rev-vdW-DF2 run on B1 LaSe finished: formation energy per atom = -2.04 eV atom⁻¹; vs observed: formation enthalpy = -405 kJ/mol (cubic, 298 K)
B3LYP run on Mn3O4 (I41/amd) finished: C33 = 141 GPa, C44 = 56.6 GPa, C66 = 31.9 GPa
PBE0 run on BaMnF4 (Cmc21) finished: G_iso = 23.4 GPa, E_iso = 61.7 GPa, effective isotropic Poisson ratio = 0.319, C11 = 133 GPa, C12 = 36.5 GPa, C13 = 57.7 GPa
HSE06+D3 run on β-FeB (Pnma) finished: site-resolved spin magnetic moment of Fe = 2.91 Bohr magnetons; vs observed: ordered moment = 1.1 μB (for Fe, 4 K, magnetisation)
HSE06, corrected for spin-orbit coupling run on Bi2CdS4 (C2/m) finished: theoretical band gap Eg = 1.74 eV
B3LYP run on TbFeO3 (Pnma) finished: unit-cell parameter a = 5.648 Å, lattice parameter b = 7.699 Å, c-axis lattice parameter = 5.341 Å; vs observed: a = 5.602, b = 7.635, c = 5.326 Å (diffraction, on the paper's own axes)
MS2 run on Mn3B4 (Immm) finished: V/N = 8.0 Å³/atom; vs observed: volume = 8.24 Å³/atom (diffraction)
revPBE run on CsBa2SnS4Cl (P2_1/c) finished: theoretical band gap Eg = 2.52 eV; vs observed: CsBa2SnS4Cl (α, monoclinic): band gap = 2.6 eV
r2SCAN0 run on EuIr2Si2 (I4/mmm) finished: unit-cell parameter a = 4.088 Å, c-axis lattice parameter = 10.317 Å; vs observed: a = 4.084, c = 10.111 Å (300 K, synchrotron powder diffraction)
PBE0 run on anatase TiO2 finished: theoretical minimum direct band gap = 4.77 eV; vs observed: smallest direct gap = 3.5 eV (anatase)
vdW-DF2 run on CrF2 (P2_1/c) finished: site-resolved spin magnetic moment of Cr = 3.05 Bohr magnetons; vs observed: ordered moment = 3.6 μB (monoclinic distorted rutile, for Cr, neutron powder diffraction)
BLYP run on scheelite-type PbWO4 (I4_1/a) finished: C33 = 79.0 GPa, C44 = 20.1 GPa, C66 = 29.2 GPa